Computed values

crystal	space group	system	functional	remark	result	experiment
orthorhombic KLi₂Bi	Pmmn	-	MS2	-	formation energy per atom -0.49 eV per atom	-
tetragonal TiNbVBi	I4/mmm	-	HSEsol+SOC	-	calculated bandgap 0.00 eV	-
GeSiS4	I-4	-	r2SCAN	without LO-TO splitting	maximum zone-center phonon frequency (no LO-TO splitting) 527 1/cm	-
hexagonal ZnRuAs	P6̄2m	-	LDA	-	cell volume per atom 14.4 A^3/atom	-
Ga3BP4	P-4m2	+2.25% biaxial strain in the (001) plane	HSE06	-	lattice strain perpendicular to the (001) planes -1.645 %	-
AuCuCoSn	P3m1	at 5 GPa	vdW-DF3-opt1	-	DOS near EF (about ±0.2 eV) 0.609 states/eV per atom; average Fermi velocity 3.649 10⁵ m/s	-
orthorhombic BaSrPb₂O₆	Imm2	-	LDA	-	formation energy per atom -2.10 eV per atom	-
TiNi2Ge	P63/mmc	-	r2SCAN	-	cell volume per atom 12.9 A^3/atom	-
monoclinic TaNb₃B₄	Cm	-	HSE06	-	DOS near EF (about ±0.4 eV) 0.200 states/eV per atom	-
monoclinic hafnium(IV) nitride	C2/m	-0.75% biaxial strain in the (001) plane	vdW-DF2	-	cell volume per atom 13.7 A^3/atom	unstrained Hf3N4 (I-43d): volume 10.75 Å³/atom (diffraction)
tetragonal BaZnAg₃	I4mm	-	HSE06	without LO-TO splitting	maximum zone-center phonon frequency (no LO-TO splitting) 146 1/cm	-
rhombohedral InAl₃As₂Sb₂	R3m	-	PBEsol	-	hole conductivity effective mass (directional harmonic mean) 0.140 m_0; polycrystalline shear modulus in the Voigt-Reuss-Hill approximation 30.23 GPa; modulus of elasticity (Hill average) 77.17 GPa; C11 103.0 GPa; C12 36.90 GPa	-
CaNiAg	Imma	-	MACE-MPA-0 (machine-learned potential)	-	formation energy per atom -0.17 eV per atom	-
cubic titanium orthosilicate	F4̄3m	-	r2SCAN	-	calculated bandgap 4.56 eV	-
tetragonal IrNi	P4/mmm	-	optB86b-vdW	-	ρλ figure of merit for basal-plane transport 4.744 10⁻¹⁶ Ω m²; ρλ figure of merit for c-axis transport 5.272 10⁻¹⁶ Ω m²	-
triclinic HfTaRh₂	P1̄	-	HSE06	-	formation energy per atom -0.82 eV per atom	-
monoclinic V₃GaO₈	Cm	-3.6% uniaxial strain along [010]	HSE06	-	calculated bandgap 1.85 eV	-
Ga2Al2PAs3	Fmm2	+1.5% biaxial strain in the (001) plane, other dimensions held	r2SCAN	-	mean NN distance 2.431 Å; shortest center-to-vertex distance in the P coordination polyhedron 2.403 Å; longest P–X distance (X = first-shell neighbor) 2.408 Å	-
NbIn2	P4/mmm	-	HSE06	-	C13 49.38 GPa; C33 244.2 GPa; C44 37.72 GPa; νH 0.359; longitudinal acoustic velocity (polycrystalline average) 4.188 km s⁻¹; vt (polycrystal) 1.962 km s⁻¹	-
tetragonal Mn₂FeAl	P4/mmm	-	PBEsol	-	B0 189 GPa	-
WRuIrCu	Pmmm	-	SevenNet-0 (machine-learned potential)	-	polycrystalline shear modulus in the Voigt-Reuss-Hill approximation 71.78 GPa; modulus of elasticity (Hill average) 199.8 GPa; νH 0.392; longitudinal acoustic velocity (polycrystalline average) 5.054 km s⁻¹; vt (polycrystal) 2.133 km s⁻¹; ΘD (elastic) 296.3 K	-
cubic NaRa₂O₆Cl	Fm3̄m	-	HSE06	-	effective mass of electrons 0.47 m_0	-
CaIr2B2	Fddd	-	r2SCAN+SOC	-	formation energy per atom -0.76 eV per atom	-
RbAcS2	P63/mmc	-	DD-r2SCANH	-	calculated bandgap 4.71 eV	-
monoclinic ZrHfSe₂Te₂	P2/m	-	HSE06+D3(BJ)	-	calculated bandgap 0.00 eV	-
tetragonal Co₂WAl	P4/mmm	-	LDA	-	C13 188.6 GPa; C33 383.1 GPa; C44 191.2 GPa; νH 0.262; longitudinal acoustic velocity (polycrystalline average) 6.295 km s⁻¹; vt (polycrystal) 3.577 km s⁻¹	-
monoclinic Pb₂MgSnSe₄	P2/m	-	B1WC	doubtful: the k-points may have missed a band edge, or a crossing of bands	calculated Eg (direct) 0.468 eV	-
tetragonal NaCd₂GaS₄	I4̄2m	-	r2SCAN+D3(BJ)	-	hole conductivity effective mass (directional harmonic mean) 0.514 m_0	-
tetragonal In₃BN₂P₂	P4̄m2	+1.5% biaxial strain in the (001) plane, other dimensions held	HSE06	without LO-TO splitting	maximum zone-center phonon frequency (no LO-TO splitting) 648 1/cm	-
orthorhombic Ru₃Cu	Pmmm	-	r2SCAN	-	cell volume per atom 13.1 A^3/atom	-
monoclinic KInS	P2₁/m	-	LDA	doubtful: it relaxed to a cell whose proportions differ from the given one's by over 8%; without LO-TO splitting	maximum zone-center phonon frequency (no LO-TO splitting) 244 1/cm	-
rhombohedral CuTaO₃	R3̄c	-	PBEsol	-	cell volume per atom 10.9 A^3/atom	-